Calculated properties

Compound  Space group  Functional  Result  measured
potassium lithium thorium phosphide K₂Li₂Th₃P₄  #166  r2SCAN+rVV10  highest vibration at Γ, without the longitudinal shift 445 cm⁻¹; lowest optical vibration 44 cm⁻¹; frequency of K in step with its own copies 77 cm⁻¹  -
jadeite-type AlNaGe₂O₆  #15  r²SCAN  highest vibration at Γ, without the longitudinal shift 954 cm⁻¹; strongest Raman line between 700 and 1400 cm⁻¹ 882 cm⁻¹; scattering efficiency of the strongest Raman line between 700 and 1400 cm⁻¹ 63.2 10⁻⁹ per cm and steradian; scattering efficiency of all the Raman lines between 700 and 1400 cm⁻¹, longitudinal ones aside 97.3 10⁻⁹ per cm and steradian; share of the strongest Raman line between 700 and 1400 cm⁻¹ in the spectrum's area 20 %  -
CoThAsH₂  #194  r²SCAN  highest vibration at Γ, without the longitudinal shift 1633 cm⁻¹; lowest optical vibration 72 cm⁻¹; frequency of H in step with its own copies 1167 cm⁻¹  -
tantalum iron phosphide TaFeP  #62  r²SCAN  highest vibration at Γ, without the longitudinal shift 437 cm⁻¹; lowest optical vibration 114 cm⁻¹; root-mean-square frequency of the vibrations 286 cm⁻¹  -
calcium hexaboride  #221  r²SCAN  highest vibration at Γ, without the longitudinal shift 1283 cm⁻¹; lowest optical vibration 133 cm⁻¹; root-mean-square frequency of the vibrations 707 cm⁻¹  highest zone-centre phonon 1291 cm⁻¹ (13 K, Raman scattering)
strontium palladium arsenide SrPd₂As₂  #139  r2SCAN+rVV10  highest vibration at Γ, without the longitudinal shift 212 cm⁻¹; lowest optical vibration 39 cm⁻¹; frequency of Sr in step with its own copies 114 cm⁻¹  -
MgIBr  #156  r2SCAN+rVV10  highest vibration at Γ, without the longitudinal shift 278 cm⁻¹; strongest Raman line between 120 and 400 cm⁻¹ 131 cm⁻¹; scattering efficiency of the strongest Raman line between 120 and 400 cm⁻¹ 325.5 10⁻⁹ per cm and steradian; scattering efficiency of all the Raman lines between 120 and 400 cm⁻¹, longitudinal ones aside 327.9 10⁻⁹ per cm and steradian; share of the strongest Raman line between 120 and 400 cm⁻¹ in the spectrum's area 94 %  -
potassium beryllium tin antimonide K₂BeSnSb₂  #160  r²SCAN  highest vibration at Γ, without the longitudinal shift 462 cm⁻¹; frequency of the strongest infrared line 462 cm⁻¹; share of the strongest infrared line in the strength of all 70 %; strength of the strongest infrared line 754 km/mol per formula unit; strength per volume of all the infrared lines 5.59 km/mol per Å³  -
NaIO2F2  P2/c  r2SCAN+rVV10  highest vibration at Γ, without the longitudinal shift 885 cm⁻¹; scattering efficiency of the strongest Raman line between 120 and 400 cm⁻¹ 36.6 10⁻⁹ per cm and steradian; scattering efficiency of all the Raman lines between 120 and 400 cm⁻¹, longitudinal ones aside 152.5 10⁻⁹ per cm and steradian; share of the strongest Raman line between 120 and 400 cm⁻¹ in the spectrum's area 9 %  -
KSnCl3  R3c  r2SCAN+rVV10  highest vibration at Γ, without the longitudinal shift 259 cm⁻¹; scattering efficiency of the strongest Raman line between 120 and 400 cm⁻¹ 805.4 10⁻⁹ per cm and steradian; scattering efficiency of all the Raman lines between 120 and 400 cm⁻¹, longitudinal ones aside 2609.0 10⁻⁹ per cm and steradian; share of the strongest Raman line between 120 and 400 cm⁻¹ in the spectrum's area 12 %  -
RbLaC₂N₄  #166  r2SCAN+rVV10  highest vibration at Γ, without the longitudinal shift 2197 cm⁻¹  -
NaLiSO4  P31c  r²SCAN  highest vibration at Γ, without the longitudinal shift 1231 cm⁻¹  -
lithium magnesium antimonide LiMgSb  #131  r²SCAN  highest vibration at Γ, without the longitudinal shift 349 cm⁻¹; frequency of the strongest infrared line 209 cm⁻¹; share of the strongest infrared line in the strength of all 56 %; strength of the strongest infrared line 566 km/mol per formula unit; strength per volume of all the infrared lines 13.96 km/mol per Å³  -
Ti₂LaO₅F  #8  r²SCAN  highest vibration at Γ, without the longitudinal shift 751 cm⁻¹; strongest Raman line between 120 and 400 cm⁻¹ 127 cm⁻¹; scattering efficiency of the strongest Raman line between 120 and 400 cm⁻¹ 2040.3 10⁻⁹ per cm and steradian; scattering efficiency of all the Raman lines between 120 and 400 cm⁻¹, longitudinal ones aside 2780.1 10⁻⁹ per cm and steradian; share of the strongest Raman line between 120 and 400 cm⁻¹ in the spectrum's area 56 %  -
ferroelectric lithium niobate  #161  r²SCAN  highest vibration at Γ, without the longitudinal shift 889 cm⁻¹; scattering efficiency of the strongest Raman line between 120 and 400 cm⁻¹ 900.6 10⁻⁹ per cm and steradian; scattering efficiency of all the Raman lines between 120 and 400 cm⁻¹, longitudinal ones aside 3466.2 10⁻⁹ per cm and steradian; share of the strongest Raman line between 120 and 400 cm⁻¹ in the spectrum's area 17 %  LiNbO3 (R-3): highest zone-centre phonon 738 cm⁻¹ (powder, Raman scattering)
rhodium dihydride  #186  r²SCAN  highest vibration at Γ, without the longitudinal shift 1229 cm⁻¹  -
TiMoAl6  P4/mmm  r²SCAN  highest vibration at Γ, without the longitudinal shift 383 cm⁻¹; lowest optical vibration 155 cm⁻¹; root-mean-square frequency of the vibrations 276 cm⁻¹  -
potassium lithium oxide KLiO  #64  r²SCAN  highest vibration at Γ, without the longitudinal shift 664 cm⁻¹  -
Sr2PdO3  Immm  r²SCAN  highest vibration at Γ, without the longitudinal shift 624 cm⁻¹; lowest optical vibration -89 cm⁻¹  -
scheelite-type BaMoO4  I41/a  r²SCAN  highest vibration at Γ, without the longitudinal shift 908 cm⁻¹; strongest Raman line between 120 and 400 cm⁻¹ 321 cm⁻¹; scattering efficiency of the strongest Raman line between 120 and 400 cm⁻¹ 148.1 10⁻⁹ per cm and steradian; scattering efficiency of all the Raman lines between 120 and 400 cm⁻¹, longitudinal ones aside 364.1 10⁻⁹ per cm and steradian; share of the strongest Raman line between 120 and 400 cm⁻¹ in the spectrum's area 19 %  highest zone-centre phonon 892 cm⁻¹ (spontaneous Raman)
palladium dioxide  #58  r2SCAN+rVV10  highest vibration at Γ, without the longitudinal shift 687 cm⁻¹; frequency of the strongest Raman line 263 cm⁻¹; scattering efficiency of the strongest Raman line above 50 cm⁻¹ 82519.9 10⁻⁹ per cm and steradian; scattering efficiency of all the Raman lines above 50 cm⁻¹, longitudinal ones aside 127801 10⁻⁹ per cm and steradian; share of the strongest Raman line in the area of all above 50 cm⁻¹, longitudinal ones aside 65 %  -
SrMgC₂O₆  #148  r²SCAN  highest vibration at Γ, without the longitudinal shift 1453 cm⁻¹; strongest Raman line between 120 and 400 cm⁻¹ 154 cm⁻¹; scattering efficiency of the strongest Raman line between 120 and 400 cm⁻¹ 29.8 10⁻⁹ per cm and steradian; scattering efficiency of all the Raman lines between 120 and 400 cm⁻¹, longitudinal ones aside 51.6 10⁻⁹ per cm and steradian; share of the strongest Raman line between 120 and 400 cm⁻¹ in the spectrum's area 31 %  -
KBi₂ intermetallic  #227  r2SCAN+rVV10  highest vibration at Γ, without the longitudinal shift 101 cm⁻¹; lowest optical vibration 26 cm⁻¹; frequency of K in step with its own copies 94 cm⁻¹  -
BaN₃Cl  #11  r²SCAN  highest vibration at Γ, without the longitudinal shift 2142 cm⁻¹; strongest Raman line between 120 and 400 cm⁻¹ 201 cm⁻¹; scattering efficiency of the strongest Raman line between 120 and 400 cm⁻¹ 276.3 10⁻⁹ per cm and steradian; scattering efficiency of all the Raman lines between 120 and 400 cm⁻¹, longitudinal ones aside 647.5 10⁻⁹ per cm and steradian; share of the strongest Raman line between 120 and 400 cm⁻¹ in the spectrum's area 35 %  -